Calculated properties

Sc-Ti-In-Al compound ScTiInAl in I4/mmm, tetragonal | HSE06 | bulk modulus 85 GPa
Ba₂MnO₂Sb₂Zn₂ in I4/mmm, tetragonal | r2SCAN+rVV10 | density of states within about 0.2 eV of the Fermi level 0.047 states/eV per atom | spin polarisation near the Fermi level 52.62 % | largest spin moment on one atom 4.248 μB
Sc-Zr-Mg compound Sc₂ZrMg in Pmm2, orthorhombic | PET-OMat-S (machine-learned potential) | formation energy 0.1 eV per atom
AsGa₃InN₃ in P3m1, trigonal | HSE06 (remark: without LO-TO splitting) | highest zone-center phonon 651 cm⁻¹
Li2TiN2 in P-3m1 | PBEsol+U | mean electronic relative permittivity 8.529 | long-wavelength refractive index (mean over directions) 2.920
AlGaInP₄Y in Pm, monoclinic | r2SCAN | hole mass (harmonic mean over directions) 0.874 m_e
magnesium telluride MgTe in R-3m, rhombohedral, -3% uniaxial strain along [11-20] | PET-OMAD-S+D3(BJ) (machine-learned potential) | volume 30 Å³ per atom; vs experiment: unstrained MgTe (P63mc): volume = 33.00 Å³/atom (diffraction)
HSY in P-6m2, hexagonal | HSE06+BSE | refractive index at 589 nm with excitons 3.006
CdGeN2 in I-4m2 | HSE06 | lowest optical phonon at the zone centre (negative if imaginary) 66.26 cm⁻¹
lithium iridium selenide LiIrSe₂ in R-3m, rhombohedral | HSE06 (remark: doubtful) | electron effective mass 0.54 electron masses
Cd3SSe2 in Cm | HISS | calculated band gap 2.0 eV
manganese iron gold carbide MnFeAuC in P2/m, monoclinic | PET-OMat-S (machine-learned potential) | formation energy 0.0 eV per atom
MgZn5Se6 in Pmm2 | PET-OMAD-S+D3(BJ) (machine-learned potential) | shear modulus (Hill average) 24.62 GPa | Young's modulus (Hill average) 65.48 GPa | Poisson's ratio (Hill average) 0.330 | longitudinal speed of sound in a polycrystal 4.346 km/s | transverse speed of sound in a polycrystal 2.190 km/s | elastic Debye temperature 260.0 K
Ta-W-Mo compound TaW₂Mo in C2/m, monoclinic | r2SCAN+rVV10+SOC | volume 16 Å³ per atom
cubic F₆MnZr, +0.5% biaxial strain in the (001) plane | PBE0 | volume 18 Å³ per atom
Zn-Al compound ZnAl in R-3m, rhombohedral | LDA (remark: doubtful) | mean Fermi velocity 11.66 10⁵ m/s
BaLaNO in R3m, rhombohedral | PBEsol | volume 19 Å³ per atom
HfReSi in P-62m | HSE06 (remark: doubtful: it includes the strain energy of another functional's geometry) | formation energy -0.9 eV per atom
PdLiIn2 in Fm-3m | PBEsol | electron-phonon coupling constant λ 0.428 | electrons' mean free path at 300 K 13.26 nm
GeLi₂PbSe₄ in I-42m, tetragonal | r2SCAN | lattice constant a 6.864 Å | lattice constant c 8.148 Å | density 5.273 g/cm³ | mean distance to the nearest neighbour 2.518 Å
yttrium titanium germanide YTi₂Ge₂ in I4/mmm, tetragonal | PBEsol | volume 19 Å³ per atom
CuPdP in F-43m | SCAN | volume 14 Å³ per atom
cadmium zinc indium oxide CdZnIn₄O₈ in F-43m, cubic | CAM-B3LYP | calculated band gap 5.7 eV
Pb₃STe₃Zn in R3m, rhombohedral | PBEsol (remark: without LO-TO splitting) | highest zone-center phonon 191 cm⁻¹